cubic ordered In₀.₇₅Ga₀.₂₅P [P4̄3m, #215] (-3% strain applied along the [111] axis) was studied in PBE0@PBE, where its calculated VBM–CBM gap equals 2.2 eV. In experiments on In0.75Ga0.25P (P63mc), the band gap is 1.6 eV (nanostructure, 10 K, photoluminescence assigned to band-to-band emission).
trigonal Ga₃NPAs [P3m1, #156] (+3.6% equibiaxial strain in (112̄0), other strain components zero) was studied in DFT (PBEsol), where its average DOS within approximately ±0.2 eV of the Fermi level equals 0.094 states/eV per atom, its energy difference ΔE with respect to the unstrained lattice equals 28.17 meV per atom and its average in-plane normal stress (+ tensile, − compressive) equals 6.305 GPa.
Within PBE+D3(BJ), ZrPtS4 [P2/m] is found to have a lattice parameter a of 5.625 Å, a b lattice parameter of 3.609 Å, a unit-cell edge length c of 5.825 Å, a density ρ of 5.829 g cm⁻³, an average nearest-neighbor distance of 2.449 Å and an interaxial angle β in the conventional cell of 92.94 deg.
Within GW (G0W0@PBE), tetragonal ordered Zr₀.₅Ti₀.₅O₂ [P4̄m2, #115] (external pressure of 10 GPa) is found to have a calculated VBM–CBM gap of 3.9 eV. In experiments on Zr0.5Ti0.5O2 (alloy, Pbcn) at ambient pressure, the band gap is 3.65 eV (diffuse reflectance at room temperature).